First-principles data

DFT (LDA) gives PbFCl-type BaFCl an average electron effective mass of 0.51 m₀. DFT-PBE gives Mg7Ti (No. 187) ((0001) in-plane biaxial strain of -0.75%) a lattice strain perpendicular to the (0001) planes of 0.310 %. DFT-PBE gives KCr3O8 (No. 12) (without spin polarization) a lattice parameter a of 8.988 Å, a lattice parameter b of 5.427 Å, a length of lattice vector c of 7.743 Å, a crystal density of 2.844 g/cc and a mean nearest-neighbour distance of 1.787 Å. Experimentally, KCr3O8 (C2/m) has a = 8.572, b = 5.463, c = 7.623 Å (X-ray powder diffraction, on the paper's own axes). DFT-PBEsol predicts that CaF2-type PtGa2 (in the AuGa2 lattice) has a DOS within ~0.2 eV of EF of 0.455 states/eV per atom and a ⟨vF⟩ of 9.049 10⁵ m/s. DFT (r2SCAN) gives V2TaNbSe8 (No. 12) a DOS within ~0.4 eV of EF of 0.726 states/eV per atom. MACE-MPA-0 (machine-learned potential) predicts that Co3Ni4Cu (No. 156) has an average volume per atom of 11.1 Å3/atom. DFT-PBE gives LaSc2N3 (No. 164) a lowest ω_opt(Γ) (< 0 if imaginary) of 71.66 1/cm. PET-OMAD-S (machine-learned potential) gives quartz (silicon(IV) oxide) (No. 152) ((0001) in-plane biaxial strain of +0.75%) (remark: without LO-TO splitting) a highest optical phonon frequency at Γ of 1126 1/cm. In experiments on unstrained SiO2 (P3221), the highest zone-centre phonon is 1157 cm⁻¹ (1.5 K, infrared reflectivity fit). SevenNet-0 (machine-learned potential) gives VNbO4 (No. 65) (-1.2% uniaxial strain parallel to [100]) a strain energy of 1.826 meV per atom and a σ_uniaxial (tensile > 0) of -4.176 GPa. DFT-PBEsol predicts that a two-dimensional crystal of AlVTe4 (biaxial strain ε∥ = +0.8%) has a mean nearest-neighbour distance of 2.715 Å, a geometric thickness (center to center of the outermost atoms) of 3.479 Å, a shortest bond length from V to its first coordination sphere of 2.676 Å and a longest center-to-vertex distance in the V coordination polyhedron of 2.741 Å. DFT-PBE gives Ce2YLuO6 (No. 6) a crystal density of 7.302 g/cc, a mean nearest-neighbour distance of 2.282 Å, a lattice parameter a of 6.002 Å, a lattice parameter b of 3.759 Å, a length of lattice vector c of 6.452 Å and a β (conventional cell) of 90.49 deg. DFT (r2SCAN) predicts that CuO (Fm-3m) (at 16 GPa) has a Fermi-level density of states of 0.666 states/eV per atom and a ⟨vF⟩ of 4.977 10⁵ m/s. DFT-PBEsol predicts that a sheet of NbS2 has a mean nearest-neighbour distance of 2.461 Å, a geometric thickness (center to center of the outermost atoms) of 3.114 Å, a lattice parameter a of 3.301 Å and a mean bond length between the Nb site and its 6 nearest neighbours of 2.461 Å. DFT-PBEsol predicts that Ge3C (P3m1) (+1.2% biaxial strain in the (10-10) plane) has a length of lattice vector c of 12.21 Å, a crystal density of 5.537 g/cc, a mean nearest-neighbour distance of 2.146 Å, a shortest bond length from C to its first coordination sphere of 1.995 Å, a longest center-to-vertex distance in the C coordination polyhedron of 2.178 Å and a lattice strain perpendicular to the (10-10) planes of -0.814 %. DFT (r2SCAN) gives AlIn5SbAs5 (No. 6) a crystal density of 5.315 g/cc, a mean nearest-neighbour distance of 2.597 Å, a lattice parameter a of 7.487 Å, a lattice parameter b of 4.331 Å, a length of lattice vector c of 10.57 Å and a β (conventional cell) of 90.13 deg. PET-OMat-S (machine-learned potential) gives PtNiAl3 (P3m1) a compression modulus of 140 GPa.